{"formula": "zinc-blende BP", "sg": "F-43m", "case": "(110) surface, 9.6 Å film", "xc": "DFT-HSE06", "electron affinity [eV]": 4.8}
{"formula": "Co3CuAl", "sg": "#10", "xc": "EAM (force field)", "shear modulus (VRH average) [GPa]": 44.29, "Young's modulus (Voigt–Reuss–Hill average) [GPa]": 118.4, "highest Γ-point phonon frequency of the simulation cell [cm^-1]": 396.4, "mixing energy relative to Cu4Al and Co4Al in the R-3m structure [meV per atom]": 20.55, "isotropic Poisson ratio (VRH)": 0.336, "vL (polycrystal) [km s⁻¹]": 4.960}
{"formula": "ZrPd4Zn5", "sg": "P4/mmm", "xc": "DFT-PBEsol", "wavenumber of the lowest-lying optical phonon at the Brillouin zone centre (negative if imaginary) [cm^-1]": 61.92}
{"formula": "CrGaAl2", "sg": "#139", "case": "Sb-on-Cr substitution (Sb_Cr), 1 in every 8 substituted", "xc": "PBEsol+DMFT", "maximum dynamically screened moment of a d shell in the paramagnetic state [μ_B]": 2.241, "largest equal-time local magnetic moment of any d shell [μ_B]": 2.847}
{"formula": "BaAu2SnSeS3", "sg": "#1", "xc": "DFT-HSE06", "effective mass of electrons [m_e]": 0.38}
{"formula": "WMo3P6As2", "sg": "Cm", "xc": "PET-OMAD-S (machine-learned potential)", "heat of formation [eV per atom]": -0.5}
{"formula": "(101)-oriented Ti5Se4 surface", "sg": "#87", "case": "d_slab = 9.7 Å", "xc": "DFT-r2SCAN", "E_vac − EF [eV]": 3.5}
{"formula": "Mg2CoIrSn2", "sg": "#115", "xc": "DFT-r2SCAN", "DOS within ~0.4 eV of EF [states/eV per atom]": 0.448, "shear modulus (VRH average) [GPa]": 36.71, "Young's modulus (Voigt–Reuss–Hill average) [GPa]": 96.67, "mixing energy relative to MgCoSn and MgIrSn in the P4/nmm structure [meV per atom]": 8.348, "isotropic Poisson ratio (VRH)": 0.317}
{"formula": "Fe2Co2PtNi", "sg": "P-3m1", "xc": "EAM (force field)", "bulk modulus [GPa]": 215}
{"formula": "diniobium carbide", "sg": "#164", "case": "In-on-Nb substitution (In_Nb), 1 in every 18 substituted", "xc": "SG4", "DOS within ~0.4 eV of EF [states/eV per atom]": 0.477}
{"formula": "americium(III) chloride", "sg": "#176", "xc": "DFT-r2SCAN", "remark": "doubtful: it includes the strain energy of another functional's geometry", "heat of formation [eV per atom]": -2.3, "observed": "formation enthalpy = -978 kJ/mol (solution calorimetry)"}
{"formula": "Sr2PdIn2Sn4", "sg": "#139", "case": "neutral In antisite on the Sn site (In_Sn), 36-atom simulation cell", "xc": "DFT-HSE06", "DOS within ~0.4 eV of EF [states/eV per atom]": 0.421}
{"formula": "TiMo2TaS8", "sg": "#187", "case": "Sb-on-Mo substitution (Sb_Mo), 1 in every 6 substituted", "xc": "rVV10", "substitutional energy [eV]": 4.4}
{"formula": "Y2CF2", "case": "(11-20)-cut slab, roughly 7 angstroms thick, using the ordered phase's crystallographic axes, outermost yttrium atoms replaced by bismuth", "xc": "DFT-HSE06", "computed Eg [eV]": 1.4}
{"formula": "(100)-oriented CaRuSn surface", "sg": "#129", "case": "d_slab = 9.0 Å", "xc": "DFT-HSE06", "computed Eg [eV]": 0.0}
{"formula": "AgNCO", "sg": "#160", "xc": "DFT-HSE06", "computed widest DOS gap near the Fermi level EF [eV]": 3.384, "computed energy separation between the highest filled and lowest empty states [eV]": 3.384}
{"formula": "Pt6Cu2Zn", "sg": "Fmmm", "xc": "DFT-HSE06", "heat of formation [eV per atom]": -0.3}
{"formula": "Mn2CoIn", "sg": "#216", "case": "Zn-on-Co substitution (Zn_Co), 1 in every 8 substituted", "xc": "PBEsol+DMFT", "maximum dynamically screened moment of a d shell in the paramagnetic state [μ_B]": 3.642, "largest equal-time local magnetic moment of any d shell [μ_B]": 3.781}
{"formula": "Rh2CoAl", "case": "(11-20)-cut slab, roughly 8 angstroms thick", "xc": "DFT-r2SCAN", "net magnetic moment μ [μB/atom]": 0.6}
{"formula": "In2Ga2P3As", "sg": "#160", "case": "neutral H interstitial defect (H_i), vs. pure elements, 48 atoms/cell", "xc": "SOGGA", "remark": "doubtful: it includes the strain energy of another functional's geometry", "formation energy E_f [eV]": 1.1}
{"formula": "ordered GaSe0.75S0.25", "sg": "#31", "case": "neutral S vacancy (V_S), 32-atom simulation cell", "xc": "r²SCAN+rVV10", "computed widest DOS gap near the Fermi level EF [eV]": 0.482, "computed energy separation between the highest filled and lowest empty states [eV]": 0.482}
{"formula": "(001)-oriented PtCuAl4 surface", "sg": "#12", "case": "d_slab = 21.1 Å", "xc": "DFT-r2SCAN", "DOS within ~0.2 eV of EF [states/eV per atom]": 0.351}
{"formula": "CaZnIn5", "sg": "P4/mmm", "case": "Sn substituting for Zn, 1 in 4", "xc": "r²SCAN+D3(BJ)", "substitutional energy [eV]": 0.5}
{"formula": "Hf3Ta2NbC6", "sg": "#156", "case": "Zr-on-Hf substitution (Zr_Hf) (site 2 of 3), 1 in every 9 substituted", "xc": "DFT-PBEsol", "DOS within ~0.4 eV of EF [states/eV per atom]": 0.258}